Simulation summary

According to LDA, CoNiZnSn (No. 99) has a net magnetization of 0.1 μB per atom.
According to HSE06, ordered Cd0.5Zn0.5Se (No. 156) has a calculated direct band gap of 1.320 eV. As measured, Cd0.5Zn0.5Se (alloy, F-43m) has a band gap of 2.1 eV (experimental value quoted from Adachi's 2009 compilation).
According to PBE, ordered Cd0.5Zn0.5Al2O4 (No. 216) (remark: doubtful) has a directionally averaged hole effective mass (harmonic mean) of 0.892 m_e.
At the PBE+D3(BJ) level, ordered In0.75Ga0.25Te0.5Se0.5 (No. 156) (-0.8% (0001) biaxial strain) shows a lattice parameter along the a axis of 4.087 Å, a lattice parameter c of 16.82 Å, a calculated density of 5.646 g/cc, an average distance from each atom to its closest neighbor of 2.704 Å, a shortest In–X distance (X in the first shell) of 2.635 Å and a largest In–ligand distance in the first coordination shell of 2.811 Å.
According to PET-OMat-S (machine-learned potential), SrCu2S2 (I4/mmm) has an arithmetic mean of the Voigt and Reuss shear moduli of 27.21 GPa, a Young's modulus (Voigt–Reuss–Hill average) of 72.78 GPa, an elastic stiffness coefficient c11 of 144.1 GPa, an elastic stiffness coefficient c12 of 33.23 GPa, an elastic stiffness coefficient c13 of 47.50 GPa and an elastic stiffness coefficient c33 of 126.4 GPa.
According to RPBE, a nanosheet of ordered Sn0.5Ge0.5S (in the unit cell of SnGeSe2) (remark: doubtful) has an ionization potential of 5.3 eV.
At the PBEsol level, LaSc2S4I (No. 123) (-1% [100] uniaxial strain) (remark: without LO-TO splitting) shows an ω_max(Γ) of 324 cm-1.
At the PBE level, Rb2FCl (No. 28) (-0.5% [100] uniaxial strain) shows an average electron effective mass of 0.49 m_e.
At the WC level, YSiGeNbO8 (I-4m2) shows a calculated bandgap energy of 2.8 eV.
At the PBE level, orthorhombic La2Ti2O7 (No. 36) (remark: doubtful) shows a directionally averaged hole effective mass (harmonic mean) of 4.164 m_e.
At the PBE level, TiSi2 (No. 71) shows an electronic density of states at the Fermi level N(EF) of 0.466 states/eV per atom and an avg. Fermi velocity vF of 6.083 10⁵ m/s.
According to r2SCAN, a nanosheet of ordered WSe1.5S0.5 has an average electron effective mass of 0.33 m_e.